First-principles data

Within optB86b-vdW, the (100) surface of ZrTiGe2Si2 [C2] (10.9 Å film) is found to have an average DOS within approximately ±0.2 eV of the Fermi level of 0.496 states/eV per atom.
Within WC, the rhombohedral Al₄C₃(112̄0) surface (6.7 Å film) is found to have an ionisation energy of 4.7 eV.
the ordered Sn₀.₅Ge₀.₂₅Si₀.₂₅(112̄0) surface [P3m1] (6.4 Å film, hydrogen-capped) was studied in PBE, where its ionisation energy equals 5.0 eV.
Within vdW-DF-cx, the Al₄P₂S₃(112̄0) surface [P6̄m2] (15.1 Å film) is found to have a computed energy band gap of 0.0 eV.
The point defect F_{O} in CaCl2-type GeO₂ [Pnnm] (under -1% of biaxial strain in the (100) plane, 1 in 16) was studied in PBEsol+D3(BJ) (remark: doubtful: it includes the strain energy of another functional's geometry), where its ΔE_sub equals 1.4 eV.
When GaSe (P-6m2) is measured, the ionisation energy is 5.4 eV (ultraviolet photoemission in ultrahigh vacuum). A 2D form of β-GaSe [P6₃/mmc] (1 layer) was studied in r²SCAN, where its ionisation energy equals 6.1 eV.
The neutral point defect Sn_{Te} (next to 3 Sn) in ZrSnS₂Te₂ [P3m1] (24-atom cell) was studied in PBE+D3(BJ), where its average DOS within approximately ±0.4 eV of the Fermi level equals 0.343 states/eV per atom.
The point defect Bi_{Si} (site 1 of 3) in ordered Sn₀.₂₅Si₀.₂₅Ge₀.₅ [Pm] (1 in 6) was studied in LDA (remark: doubtful), where its ΔE_sub equals 0.9 eV.
The point defect In_{Zn} in ZnGeSb₂ [P4̄m2] (1 in 8) was studied in PBE, where its a equals 4.376 Å, its unit-cell parameter c equals 5.467 Å, its mean distance between the dopant and its 8 nearest neighbours equals 3.086 Å and its volume change per atom equals 1.294 %.
The (010) surface plane of titanium vanadium oxide TiVO₄ [Cmmm] (6.6 Å film) was studied in PBE, where its average nearest-neighbour interatomic distance equals 1.847 Å, its geometric slab thickness excluding atomic radii equals 5.889 Å and its shortest interatomic distance equals 1.778 Å.
The (0001) surface of LiAg2 [P-3m1] (13.6 Å film) was studied in PBE, where its computed energy band gap equals 0.0 eV.
intermetallic FeCoPdNi [Pm] was studied in PBEsol, where its average DOS within approximately ±0.4 eV of the Fermi level equals 0.997 states/eV per atom, its spin polarization ratio near the Fermi energy equals -54.70 % and its largest atomic spin magnetic moment equals 2.742 μB.
Within PBEsol, ordered Sn₀.₂₅Si₀.₇₅O₂ [P2] is found to have a shear sound speed (polycrystalline) of 5.358 km/s and a Debye temperature from elastic constants of 862.8 K.
Within PBE, the (100) surface plane of titanium palladium silicide TiPdSi₂ [Pmn2₁] (7.8 Å film) is found to have an average nearest-neighbour interatomic distance of 2.504 Å, a geometric slab thickness excluding atomic radii of 6.147 Å and a shortest interatomic distance of 2.400 Å.
Within PBE, the intermetallic MnNiAl₂(110) surface [P4/mmm] (9.9 Å film) is found to have a specific surface energy of 1.8 J m⁻².
Within PET-OMAD-S (machine-learned potential), the ordered Cd₀.₅Zn₀.₅Se(112̄0) surface [R3m] (6.2 Å film) is found to have a specific surface energy of 0.4 J m⁻².
Within LDA, a 2D form of orthorhombic PdS₂ (1 layer) is found to have an electron affinity (EA) of 4.7 eV.
The point defect In_{Cu} (5-fold site) in yttrium barium copper oxide YBa₂Cu₃O₇ [Pmmm] (16.7% In) was studied in PBEsol, where its average DOS within approximately ±0.4 eV of the Fermi level equals 0.204 states/eV per atom.
ordered Cs₀.₅Rb₀.₅Cl₀.₅I₀.₅ [R3m] was studied in HSE06, where its computed direct gap Eg,dir equals 4.825 eV.
CaCdBr4 [C2/m] was studied in PBE+D3(BJ), where its volume equals 30 Å³ per atom.
the ordered Mg₀.₅Cd₀.₅S(112̄0) surface [P3m1] (12.2 Å film) was studied in PBEsol, where its electron affinity (EA) equals 4.0 eV.
The neutral point defect V_{In} in indium arsenide InAs [P3m1] (36-atom cell, As-rich) was studied in PBEsol (remark: doubtful), where its ΔEf equals 2.9 eV.
A sheet of AsN [Cmc21] (2 layers) was studied in LDA, where its electron affinity (EA) equals 3.6 eV.
Within r2SCAN+rVV10, a 2D form of 1T-SnSe₂ (3 layers) is found to have an ionisation energy of 6.2 eV.
ordered Zn₀.₅Hg₀.₅S₀.₅Te₀.₂₅Se₀.₂₅ [Pm] was studied in PBE, where its formation energy referenced to the P3m1 phases of ZnHgSSe and ZnHgSTe equals 1.837 meV/atom.
Within PBEsol, the (110) surface of Pt2CdZn [P4/mmm] (4.1 Å film) is found to have a work function of 4.8 eV.
the rutile VO₂(100) surface (4.5 Å film) was studied in PBEsol, where its average DOS within approximately ±0.2 eV of the Fermi level equals 0.396 states/eV per atom, its spin polarization ratio near the Fermi energy equals 97.70 % and its largest atomic spin magnetic moment equals 0.764 μB.
AlB3Sb4 [P-43m] was studied in PBEsol, where its volume equals 21 Å³ per atom.
the ordered Mg₀.₂₅Cd₀.₂₅Zn₀.₅O(110) surface [Amm2] (7.7 Å film) was studied in HSEsol, where its computed direct gap Eg,dir equals 1.947 eV.
Measurements on SiO2 (amorphous, fused silica) find a mean surface energy of 0.3 J/m² (approximate, solid-vapour). The (100) surface of α-cristobalite SiO2 [P41212] (7.6 Å film) was studied in PET-MAD-S 1.6 (machine-learned potential), where its specific surface energy equals 0.6 J m⁻².
In the lab, CuSe (P63/mmc) shows a volume of 19.31 Å³/atom (diffraction). the copper selenide CuSe [F4̄3m] was studied in PBE+D4, where its volume equals 20 Å³ per atom.
Within PBE, the D011 NiAl₃(010) surface (7.4 Å film) is found to have an average nearest-neighbour interatomic distance of 2.393 Å, a geometric slab thickness excluding atomic radii of 6.146 Å and a shortest interatomic distance of 2.343 Å.